Computed values

compound, symmetry, system, functional, remark, result, experimental value
GaN, R3m, -, HSE06 hybrid DFT, -, calculated band-gap energy 3.08 eV, GaN (P63mc): band gap 3.39 eV (bulk)
Sc2TiAlC, P4/mmm, -, PBEsol+DMFT, -, largest local d moment surviving at long times in the paramagnet 0.168 μ_B; largest instantaneous d-electron local moment 1.585 μ_B; m*/m_band 1.122, -
K2CdSiTe4, I-42m, -, PET-MAD-S 1.6 (machine-learned potential), -, formation energy per atom -0.78 eV atom⁻¹, -
Cu4As, I4/m, -2.4% uniaxial strain along [110], DFT (PBEsol), -, frequency of the lowest Γ-point optical mode (negative values denote imaginary frequencies) 116.5 cm-1, -
Ir4Pd, #87, -, PET-OMat-S (machine-learned potential), -, highest Gamma-point phonon wavenumber of the calculated cell 198.6 cm-1, -
α-O, C2/m, at 3 GPa, PBEsol+D3(BJ), -, atomic volume 13.3 Å³ per atom, -
SnSTe, #166, -, HSE06+D3(BJ), -, DOS within ~0.2 eV of EF 0.184 states/eV per atom, -
orthorhombic LaYO3, Pnma, +1.2% biaxial strain in the (001) plane, GW (G₀W₀@PBEsol), -, calculated band-gap energy 7.37 eV, -
LaIrNi, #187, -, GAM, -, ab-plane ρ × λ 76.24 10⁻¹⁶ Ω m²; ρ × λ parallel to the c axis 51.84 10⁻¹⁶ Ω m²; νH 0.334; longitudinal sound speed in the polycrystalline material 3.677 km s⁻¹; shear sound speed (polycrystalline) 1.836 km s⁻¹; Debye temperature from elastic wave velocities 222.0 K, -
Ti5Pd, #65, under uniaxial strain of +1% in the [100] direction, MEAM (force field), without LO-TO splitting, ω_max(Γ) 391 cm-1, -
MoZn2Al, #123, +1.5% shear deformation between [100] and [001], OFR2, -, DOS within ~0.2 eV of EF 0.613 states/eV per atom; average vF 3.476 10⁵ m/s; strain-induced change in total energy 1.076 meV per atom; τ 1.587 GPa, -
Mg3Zn2S2SeTe2, Cm, -, PET-OMat-S (machine-learned potential), -, shear sound speed (polycrystalline) 2.224 km s⁻¹; Debye temperature from elastic wave velocities 248.8 K, -
Hf2CrN3, #71, (001) plane strained biaxially by +0.75%, MACE-MPA-0 (machine-learned potential), -, atomic volume 10.9 Å³ per atom, -
ordered Ga0.5Al0.5N, #123, under uniaxial strain of -3% in the [100] direction, PET-MAD-S 1.6+D3(BJ) (machine-learned potential), -, directionally averaged lattice thermal conductivity κL at 300 K 26.70 W/m-K; lattice contribution to the thermal conductivity normal to the c axis at 300 K 28.64 W/m-K; c-axis component of the lattice thermal conductivity tensor at 300 K 22.80 W/m-K; isotropic average of the lattice thermal conductivity tensor at 300 K in the absence of isotopic disorder 26.97 W/m-K, -
Na2YScSeS3, #6, -, HSE06 hybrid DFT, -, longitudinal sound speed in the polycrystalline material 5.261 km s⁻¹; shear sound speed (polycrystalline) 3.116 km s⁻¹; Debye temperature from elastic wave velocities 365.9 K, -
NbCr2C2, #166, -, HSE06 hybrid DFT, -, atomic volume 10.2 Å³ per atom, -
LaCr2SiGeC, #99, -, HSE06 hybrid DFT, -, DOS within ~0.4 eV of EF 0.320 states/eV per atom; spin polarisation of the electronic states near the Fermi level 28.08 %; largest on-site spin moment 2.304 μ_B, -
GaBNAs, #187, (0001) plane strained biaxially by -1%, GW (G₀W₀@r2SCAN), -, calculated lowest direct bandgap 0.584 eV, -
Nb2Pb, I4/mmm, -, HSE06 hybrid DFT, -, atomic volume 19.6 Å³ per atom, -
LiAgTeBr6, #146, -, LDA (VWN), -, electron band mass 0.89 m₀, -
HfSe3, #11, (001) plane strained biaxially by -0.5%, HSE06+D3(BJ), -, calculated lowest direct bandgap 0.947 eV; strain-induced change in total energy 0.656 meV per atom; mean in-plane stress σ∥ (positive = tensile) -0.777 GPa, -
FeAu2Cu, P4/mmm, -, EAM (force field), -, atomic volume 14.3 Å³ per atom, -
HfVSe4, P2/m, -, vdW-DF2, -, calculated band-gap energy 0.00 eV, -
MgAu2O4, I41/a, -, DFT (PBEsol), -, "frequency of the lowest Γ-point optical mode (negative values denote imaginary frequencies) -58.88 cm-1; average ε∞ 7.387; n_avg (long-wavelength limit, mean over directions) 2.718", -
Cd2V2O7, #12, -, PET-OMAD-S (machine-learned potential), -, atomic volume 14.0 Å³ per atom, "Cd2V2O7 (P-1): volume 12.79 Å³/atom (296 K, diffraction)"
Zr6C2B, #162, -, r2SCAN meta-GGA, -, formation energy per atom -0.61 eV atom⁻¹, -
rutile GeO2, #136, +4.5% shear deformation between [001] and [100], HSE06 hybrid DFT, -, calculated lowest direct bandgap 3.831 eV; strain-induced change in total energy 9.269 meV per atom; τ 7.094 GPa, "unstrained GeO2 (rutile, P42/mnm): band gap 4.68 eV (10 K, optical absorption)"
Ba4MgTe5, R-3m, -, sX-LDA, -, calculated lowest direct bandgap 2.051 eV, -
Ti6Zn4AlCd, #12, -, DFT (PBEsol), -, formation energy per atom -0.20 eV atom⁻¹, -
ZnSnSbP, Cc, -, PET-OMAD-S (machine-learned potential), -, bulk modulus B0 56 GPa, -
Sn5S2Se3, Immm, -, PET-OMat-S (machine-learned potential), -, formation energy per atom -0.43 eV atom⁻¹, -
YZrF6, #225, -, r2SCAN+rVV10, -, atomic volume 19.5 Å³ per atom, -